crystal, symmetry, case, method, remark, result, experiment
orthorhombic CuGeO3, Pmma, -, r2SCAN+U+rVV10, in its own antiferromagnetic order, magnetic moment 0.00 Bohr magnetons per atom, -
malayaite (CaSnSiO₅), -, -, BLYP, -, average volume per atom 13.1 Å³/atom, volume = 12.17 Å³/atom (diffraction)
karrooite (MgTi₂O₅), -, -, HSEsol, -, calculated bandgap 4.53 eV, band gap = 3.6 eV (298 K)
Sc₂Al, "P6₃/mmc, #194", -, revPBE, -, magnetic moment 0.00 Bohr magnetons per atom, -
CeIr₂, "Fd-3m, #227", -, BEEF-vdW, -, lattice parameter a 7.660 Å, a = 7.571 Å (C15 Cu2Mg type)
C14 ZrAl2, P63/mmc, -, vdW-DF3-opt2, -, ΔEf -0.55 eV atom⁻¹, formation enthalpy = -40.8 kcal/mol (298 K)
CdCl2-type NiCl₂, -, -, PBE0, -, electronic dielectric constant 3.09, -
kotoite-type Ni₃(BO₃)₂, -, -, B3LYP, -, average volume per atom 9.4 Å³/atom, volume = 9.07 Å³/atom (diffraction)
CaNb2O6, Pbcn, on the r2SCAN structure, r2SCAN with independent particles and G0W0's gap, -, electronic dielectric constant 4.23, -
TlTaS₃, "Pnma, #62", -, rVV10, -, ΔEf -0.86 eV atom⁻¹, -
brucite (Mg(OH)₂), -, -, DFT-PBEsol, -, bulk modulus K 56 GPa, bulk modulus = 39.6 GPa (brucite)
BaSrTi₂O₆, "Fm-3m, #225", -, RPBE, -, lattice parameter a 8.030 Å, -
body-centered orthorhombic BeH₂, -, r2SCAN-optimized structure, diffusion Monte Carlo, -, atomization energy per atom 2.80 eV atom⁻¹, -
TeCl₄, "C2/c, #15", -, PBE+D3, -, average volume per atom 30.2 Å³/atom, "volume = 29.59 Å³/atom (173 K, diffraction)"
HgSb₄S₈, "C2/c, #15", -, HSE06+D3, -, calculated bandgap 1.67 eV, band gap = 1.68 eV
YIG (Y₃Fe₅O₁₂), -, -, "r2SCAN+D3, with HSE06's ε∞", -, static εr 17.0, "static permittivity = 16 (garnet, ceramic, at X-band)"